{"formula": "PbGe7", "sg": "No. 156", "xc": "PBEsol", "remark": "without LO-TO splitting", "highest-frequency Γ mode without LO–TO splitting [cm^-1]": 267}
{"formula": "TaNi3GeSi3", "sg": "Pm", "xc": "MACE-MPA-0 (machine-learned potential)", "remark": "doubtful: it relaxed to a cell whose proportions differ from the given one's by over 8%", "wavenumber of the lowest-lying optical phonon at the Brillouin zone centre (negative if imaginary) [cm^-1]": 94.00}
{"formula": "antiperovskite Sc3BPb", "xc": "BLYP", "volume per atom [Å3/atom]": 21.3, "observed": "volume = 19.75 Å³/atom (diffraction)"}
{"formula": "Ga5P2As2Sb", "sg": "No. 119", "xc": "PBEsol", "mh* (harmonic average over directions) [mₑ]": 0.101, "Hill-averaged shear modulus GH [GPa]": 43.15, "Hill Young's modulus EH [GPa]": 107.5, "elastic constant C11 [GPa]": 136.8, "elastic constant C12 [GPa]": 24.54}